- Cs2MnNp2Se6 (No. 12): HSE computed smallest valence-to-conduction band separation at the same k-point 1.88 eV
- LiCaAlH6 (No. 163): HSE computed smallest valence-to-conduction band separation at the same k-point 4.06 eV, computed band gap with SOC 3.91 eV
- C3H5BrN2O (No. 14): HSE computed smallest valence-to-conduction band separation at the same k-point 5.35 eV, computed band gap with SOC 5.06 eV
- Sn6SiO8 (No. 186): HSE computed smallest valence-to-conduction band separation at the same k-point 2.54 eV, computed band gap with SOC 2.52 eV, computed minimum vertical band gap in the presence of SOC 2.54 eV
- CdCl2 (No. 166): HSE computed smallest valence-to-conduction band separation at the same k-point 5.13 eV, computed band gap with SOC 4.91 eV; vs experiment: band gap 6.4 eV (single crystal, near-normal-incidence reflectance)
- La3SbAsN (No. 11): r2SCAN+rVV10 computed smallest valence-to-conduction band separation at the same k-point 0.11 eV, computed band gap with SOC 0.07 eV
- CuGaO2 (Pna21): GW (G0W0 from r2SCAN) computed smallest valence-to-conduction band separation at the same k-point 1.29 eV, quasiparticle weight at the valence band maximum 0.58, CBM quasiparticle weight Z 0.66, computed band gap with SOC 1.16 eV, computed minimum vertical band gap in the presence of SOC 1.23 eV; vs experiment: optical gap 1.47 eV (at an unstated temperature, by diffuse reflectance, on a powder), band gap 1.47 eV (powder, diffuse reflectance absorption edge)
- KIrHCl6 (No. 1): HSE computed smallest valence-to-conduction band separation at the same k-point 1.50 eV
- C3H5KO4 (No. 14): HSE computed smallest valence-to-conduction band separation at the same k-point 6.99 eV, computed band gap with SOC 6.94 eV
- Na2PmHoS4 (P2/m): HSE (remark: 4f levels left out) computed smallest valence-to-conduction band separation at the same k-point 3.13 eV
- Cu2AlCrO4 (No. 164): HSE computed smallest valence-to-conduction band separation at the same k-point 3.62 eV; vs experiment: Cu2AlCrO4 (alloy, R-3m): smallest direct gap 3.17 eV (film, transmittance)
- LiTlHgF6 (No. 163): HSE computed smallest valence-to-conduction band separation at the same k-point 3.48 eV, computed band gap with SOC 3.37 eV, computed minimum vertical band gap in the presence of SOC 3.37 eV
- C2H2KN9 (No. 14): r2SCAN+rVV10 computed smallest valence-to-conduction band separation at the same k-point 3.89 eV
- CsNdGeI6 (P312): HSE (remark: 4f levels left out) computed smallest valence-to-conduction band separation at the same k-point 3.50 eV, computed band gap with SOC 3.33 eV, computed minimum vertical band gap in the presence of SOC 3.34 eV
- Na4BeP2 (R-3m): HSE computed smallest valence-to-conduction band separation at the same k-point 1.80 eV, computed band gap with SOC 1.65 eV
- Cs3NdMo3O12 (Pnma): HSE (remark: 4f levels left out) computed smallest valence-to-conduction band separation at the same k-point 5.27 eV